CoMg₇Zn (P-6)
functional: PET-OMat-S (machine-learned potential)
transverse sound velocity v_t of the polycrystalline aggregate: 2.841 km s⁻¹
Θ_D (elastic): 349.0 K

Np₂Se₅ (P4₂/nmc), substitutional Sb on the Se site (Sb_{Se}) (4-fold site), 10% Sb-doped
functional: PBEsol
density of states N(E) averaged over approximately E_F ± 0.4 eV: 1.900 states/eV per atom
near-E_F spin polarization: 80.23 %
net magnetic moment of the simulation cell (spin only): 12.19 μ_B
largest atomic spin magnetic moment: 3.228 μ_B

ordered In₀.₈Al₀.₂P₀.₈As₀.₂ (I-4m2), (100) face, 4.1 Å thick layer
functional: optPBE-vdW
remark: doubtful: it includes the strain energy of another functional's geometry
E_surf: 0.61 J m⁻²

HfInSe₂ (R3m), neutral Hf vacancy (V_{Hf}), 28-site supercell, all Δμ = 0 relative to the elemental phases
functional: PBEsol
formation energy: 2.92 eV

Ca₄PbGeO₈ (Cmmm)
functional: PBEsol+D3(BJ)
remark: doubtful: it includes the strain energy of another functional's geometry
heat of formation: -2.38 eV atom⁻¹

LaIrSb (P-62m)
functional: PBEsol
a: 7.473 angstrom
unit-cell parameter c: 4.177 angstrom
ρ: 11.17 g/cm^3
average nearest-neighbor distance: 2.897 angstrom
shortest interatomic distance: 2.812 angstrom

Ta₂Nb₂HfC₅ (C2/m)
functional: LDA
calculated band gap: 0.00 eV

Mg₂ZrPt₃ (P4/mmm), substitutional Sc on the Zr site (Sc_{Zr}), sublattice concentration 1/4
functional: HSEsol
density of states N(E) averaged over approximately E_F ± 0.4 eV: 0.351 states/eV per atom

TaMoS3Te (P2/m), Sb substituting for Mo, 1 in 4
functional: rVV10
density of states N(E) averaged over approximately E_F ± 0.4 eV: 0.506 states/eV per atom

Ni₂MnFe (P4/mmm)
functional: RPA@PBEsol
remark: doubtful: it includes the strain energy of another functional's geometry
alloy formation enthalpy from the P4/mmm parent compounds NiFe and NiMn: 154.2 meV per atom

CsVI₃ (P6₃/mmc), neutral vanadium self-interstitial, 30-site supercell, all Δμ = 0 relative to the elemental phases
functional: HSE06
remark: not the ground state
formation energy: 3.10 eV

LiYbO₂ (lithium ytterbium oxide), (001)-cut slab, thickness t ≈ 7 Å
functional: HSE06
remark: doubtful; 4f levels left out
conduction band minimum below the vacuum level: 1.04 eV

SrTiO₃ (STO) (P2₁/m), (100) face, 21.5 Å thick layer
functional: r²SCAN
average nearest-neighbor distance: 1.957 angstrom
film thickness measured between the outermost atomic centers: 20.06 angstrom
shortest interatomic distance: 1.723 angstrom

Ca₈PtIn₂ (P-1), substitutional Ga on the In site (Ga_{In}), sublattice concentration 1/6
functional: PBEsol
substitutional energy: 0.20 eV

spinel GeCu₂O₄
functional: HSE06
remark: not the ground state
calculated maximum bandgap in the neighbourhood of the Fermi energy: 2.965 eV
calculated occupied-unoccupied gap: 2.965 eV
largest atomic spin magnetic moment: 0.761 μ_B
experiment: ordered moment = 0.89 μB (for Cu, 2 K, neutron powder diffraction)

monoclinic lead selenate, neutral Pb vacancy (V_{Pb}), 24-atom supercell
functional: HSE06
average outward relaxation of the first-neighbor shell around the defect: 0.183 angstrom
largest atomic shift in the host crystal: 0.789 angstrom